monoclinic tungsten(III) fluoride (WF3) (C2/m, monoclinic) | r²SCAN+U+rVV10 | heat of formation: -2.39 eV/atom
NdAu4Sb12 (Im-3) | DFT-r2SCAN | heat of formation: -0.05 eV/atom
orthorhombic ZnRhLa (Pnma, orthorhombic) | DFT-r2SCAN | heat of formation: -0.70 eV/atom
monoclinic monobasic potassium phosphate (KH2PO4) (Cc, monoclinic) | r²SCAN+rVV10 | heat of formation: -2.00 eV/atom; vs observed: KH2PO4 (I-42d): formation enthalpy -1568 kJ/mol, or -2.032 eV/atom (298.15 K, National Bureau of Standards evaluation)
tetragonal lithium tetrafluoroantimonate(III) (LiSbF4) (I41/a, tetragonal) | r²SCAN+rVV10 | heat of formation: -2.66 eV/atom
orthorhombic VCoO4 (Cmcm, orthorhombic) | DFT-r2SCAN | heat of formation: -1.98 eV/atom
trigonal cesium hexafluorotitanate(IV) (Cs2TiF6) (P-3m1, trigonal) | DFT-PBE | heat of formation: -3.28 eV/atom
orthorhombic GaSeI (Pca21, orthorhombic) | r²SCAN+D4 | heat of formation: -0.65 eV/atom
AsOF (P31) | DFT-r2SCAN | heat of formation: -1.68 eV/atom
trigonal Ni2H (P-3m1, trigonal) | DFT-r2SCAN | heat of formation: 0.03 eV/atom; vs observed: NiH0.5 (alloy): formation enthalpy -0.0152 eV/atom (298 K, calorimetry)
triclinic Ir2TeBr5 (P-1, triclinic) | r²SCAN+D4 | heat of formation: -0.37 eV/atom
orthorhombic AlGaP2 (Pmc21, orthorhombic) | r²SCANh | heat of formation: -0.65 eV/atom
CdCoTc2O6 (R3) | r²SCAN+U | heat of formation: -1.55 eV/atom
monoclinic FeAu2C4N4 (C2/m, monoclinic) | DFT-r2SCAN | heat of formation: 0.33 eV/atom
Ni3MnO5 (C2/m) | r²SCAN+U | heat of formation: -1.37 eV/atom
triclinic MnNa2KF6 (P-1, triclinic) | r²SCAN+U | heat of formation: -2.97 eV/atom
orthorhombic Rh2Ru2LaCa (Imm2, orthorhombic) | DFT-r2SCAN | heat of formation: -0.31 eV/atom
PbO2 (Pnma) | DFT-r2SCAN | heat of formation: -0.83 eV/atom; vs observed: PbO2 (tetragonal, P42/mnm): formation enthalpy -0.957 eV/atom
triclinic C20Sb3O2F5 (P1, triclinic) | r²SCAN+rVV10 | heat of formation: -0.69 eV/atom
half-Heusler LiMgBi (F-43m) | r²SCAN+rVV10 | heat of formation: -0.35 eV/atom
LaAlSiH (P4/nmm) | DFT-r2SCAN | heat of formation: -0.58 eV/atom
LiOH·2H2O (P4mm) | r²SCAN+D4 | heat of formation: -1.19 eV/atom
tetragonal Cs2GeXeF6 (I4/mmm, tetragonal) | r²SCAN+rVV10 | heat of formation: -2.74 eV/atom
tetragonal Ta3Zr7N5 (P4mm, tetragonal) | DFT-r2SCAN | heat of formation: -1.27 eV/atom